crystal & symmetry & system & expt. & method & remark & result \\
\hline
Al2SeS & P-6m2 & - & - & HSEsol & - & calculated largest eigenvalue gap in the neighborhood of the Fermi level 1.942 eV; calculated HOMO-LUMO gap 1.942 eV \\
Mo$_4$S$_7$Te & Pm & Re$_{Mo}$ (site 3 of 4), 12.5% Re substitution & - & LDA & - & calculated largest eigenvalue gap in the neighborhood of the Fermi level 0.398 eV; calculated HOMO-LUMO gap 0.000 eV \\
WMoSe$_2$Te$_2$ & P3m1 & Nb$_{W}$, 1 in every 4 substituted & - & LDA & - & calculated largest eigenvalue gap in the neighborhood of the Fermi level 0.384 eV; calculated HOMO-LUMO gap 0.000 eV \\
HgZnTe2 & P63mc & P substituting for Te (next to 1 Hg and 3 Zn), 6.25% P & - & r2SCAN+D4 & - & calculated largest eigenvalue gap in the neighborhood of the Fermi level 0.465 eV; calculated HOMO-LUMO gap 0.000 eV \\
In$_2$Al$_3$As$_5$ & C2 & - & - & PBE & - & calculated largest eigenvalue gap in the neighborhood of the Fermi level 0.809 eV; calculated HOMO-LUMO gap 0.809 eV \\
CsCl-type CsI & Pm-3m & neutral I vacancy, 32-atom cell & undoped CsI (Pm-3m): band gap = 6.2 eV & HSE06 & - & calculated largest eigenvalue gap in the neighborhood of the Fermi level 3.702 eV; calculated HOMO-LUMO gap 0.341 eV; largest on-site spin moment 0.006 μB \\
Sc$_4$InN$_5$ & C2/m & - & - & PBE & - & calculated largest eigenvalue gap in the neighborhood of the Fermi level 0.772 eV; calculated HOMO-LUMO gap 0.772 eV \\
Li$_4$SSe & R-3m & As$_{S}$, 25% As substitution & - & rSCAN & - & calculated largest eigenvalue gap in the neighborhood of the Fermi level 2.102 eV; calculated HOMO-LUMO gap 0.000 eV \\
SiO2 & C2 & Al substituting for Si (site 3 of 3), 1 in 8 & undoped SiO2 (phase not stated): band gap = 9.0 eV (indirect) & r²SCAN & - & calculated largest eigenvalue gap in the neighborhood of the Fermi level 6.199 eV; calculated HOMO-LUMO gap 0.029 eV \\
hafnium titanate & C2/m & H$_{i}^{0}$, 36-site supercell & HfTiO4 (orthorhombic, Pbcn): optical gap = 3.42 eV (film, as deposited, indirect allowed transition, XPS Hf:Ti 0.48:0.52, optical absorption) & HSEsol & - & calculated largest eigenvalue gap in the neighborhood of the Fermi level 3.677 eV; calculated HOMO-LUMO gap 1.315 eV; total spin magnetic moment of the cell 1 μB; largest on-site spin moment 0.603 μB \\
HfZrO4 & P-4m2 & neutral Zr vacancy, 24-atom cell & - & HSE06@PBE & - & calculated largest eigenvalue gap in the neighborhood of the Fermi level 3.218 eV; calculated HOMO-LUMO gap 1.541 eV; total spin magnetic moment of the cell 4 μB; largest on-site spin moment 0.407 μB \\
Sn2PtS4Se2 & P-3m1 & - & - & vdW-DF-cx & - & calculated largest eigenvalue gap in the neighborhood of the Fermi level 0.352 eV; calculated HOMO-LUMO gap 0.352 eV \\
Bi$_2$TeI & R-3m & - & - & r2SCAN+D3(BJ)-ATM & - & calculated largest eigenvalue gap in the neighborhood of the Fermi level 0.218 eV; calculated HOMO-LUMO gap 0.140 eV \\
In4GaP5 & Cm & - & Ga0.2In0.8P (alloy, F-43m): band gap = 1.54 eV (single crystal, 300 K, direct, absorption) & HSEsol & - & calculated largest eigenvalue gap in the neighborhood of the Fermi level 1.195 eV; calculated HOMO-LUMO gap 1.195 eV \\
SnSbPS$_6$ & R3 & Ga$_{Sn}$, 1 in every 4 substituted & - & r2SCAN+D3(BJ)-ATM & - & calculated largest eigenvalue gap in the neighborhood of the Fermi level 0.937 eV; calculated HOMO-LUMO gap 0.000 eV \\
MgZnO2 & R-3m & - & MgZnO2 (alloy, P63mc): band gap = 4.5 eV (film) & HSE06+D3(BJ) & - & calculated largest eigenvalue gap in the neighborhood of the Fermi level 4.694 eV; calculated HOMO-LUMO gap 4.694 eV \\
Pb$_4$CdSnTe$_6$ & P-3m1 & - & - & PBE0 & - & calculated largest eigenvalue gap in the neighborhood of the Fermi level 1.489 eV; calculated HOMO-LUMO gap 1.489 eV \\
Ge3Si3N8 & R-3m & neutral Ge vacancy (4-fold site), 28-atom cell & - & PBE & doubtful & calculated largest eigenvalue gap in the neighborhood of the Fermi level 1.711 eV \\
elpasolite Na$_2$LiAlH$_6$ & - & Zn$_{Li}$, 1 in every 4 substituted & - & PBEsol & - & calculated largest eigenvalue gap in the neighborhood of the Fermi level 1.609 eV; calculated HOMO-LUMO gap 0.000 eV \\
Sn3GeO8 & Immm & neutral Sn vacancy (site 2 of 2), 24-atom cell & - & PBEsol & - & calculated largest eigenvalue gap in the neighborhood of the Fermi level 0.968 eV; calculated HOMO-LUMO gap 0.000 eV \\
Mo$_2$S$_3$Te & Imm2 & - & - & PBE+D3(BJ) & - & calculated largest eigenvalue gap in the neighborhood of the Fermi level 0.468 eV; calculated HOMO-LUMO gap 0.468 eV \\
WMoS$_2$Se$_2$ & P3m1 & - & WMoS2Se2 (alloy, P63/mmc): optical gap = 1.74 eV (nanostructure, UV-Vis absorbance) & HSE06 & - & calculated largest eigenvalue gap in the neighborhood of the Fermi level 1.264 eV; calculated HOMO-LUMO gap 1.264 eV \\
HfSiC$_2$ & P3m1 & - & - & LAK & - & calculated largest eigenvalue gap in the neighborhood of the Fermi level 1.424 eV; calculated HOMO-LUMO gap 1.424 eV \\
In$_5$GaS$_6$ & - & 2D sheet & - & HSE06 & - & calculated largest eigenvalue gap in the neighborhood of the Fermi level 2.941 eV; calculated HOMO-LUMO gap 2.941 eV \\